PtSe4 (space group P21/c), sheet, 2 layers / r²SCAN+D3(BJ) / work function 5.04 eV
YMn₃Al₄O₁₂ (space group Im3̄) / SevenNet-0 (machine-learned potential) (remark: not the ground state) / mean atomic volume 9.5 Å³/atom
Rb2MnI6 (space group Fm-3m), (111) surface, 12.8 Å film / r2SCAN meta-GGA (remark: doubtful) / work function 5.70 eV
Ti8AlGa5 (space group C2/m) / r2SCAN meta-GGA / density of states N(E) averaged over approximately E_F ± 0.4 eV 0.506 states/eV per atom / excess enthalpy over a mechanical mixture of P6/mmm Ti₄Al₃ and P6/mmm Ti₄Ga₃ -5.625 meV per atom
KHg₂AlS₄ (space group I222), neutral Hg-on-Al antisite (Hg_{Al}), 32 atoms per supercell / r²SCAN+rVV10 / net spin magnetization integrated over the cell 0.958 μB / highest spin moment of any atom 0.135 μB
Ba₂CaSnTe₄ (space group P2/m), neutral Te vacancy (V_{Te}) (next to 3 Ba, 2 Ca and 1 Sn), 32 atoms per supercell / HSE06 hybrid DFT / calculated largest energy gap near the Fermi level 1.127 eV / calculated gap between the highest occupied and lowest unoccupied levels 0.824 eV
MgCd₃Pt₆Si₂ (space group R3m) / SevenNet-0 (machine-learned potential) / bulk modulus B_0 154 GPa
Li₃SbO₄ (space group P2/c) / HSE06 hybrid DFT / electron band mass 0.55 m_e
Zn₂Cd₂S₃Se (space group Pmm2) / HSEsol / calculated electronic band gap 2.22 eV
MgB₇ (space group Imma), Ge replacing B (Ge_{B}) (site 5 of 5), 1/56 substitution / HSE06 hybrid DFT (remark: doubtful: the cell isn't fully relaxed) / calculated largest energy gap near the Fermi level 1.865 eV / calculated gap between the highest occupied and lowest unoccupied levels 0.000 eV [lab value: undoped MgB7 (Imma): band gap = 1.9 eV (single crystal, UV-vis spectroscopy)]
Ga₃PAs₂ (space group Cmc2₁) / DFT (PBEsol) / heat of formation -0.33 eV per atom
NbSn3S8 (space group P3m1), Sb substituting for S (site 3 of 8), 1 in 24 / PBEsol+DMFT (remark: doubtful: the cells may differ in a second way, such as a distortion that only some of them made, so their differences needn't come from the stated change) / largest screened d-shell local moment in the paramagnetic phase 0.333 μB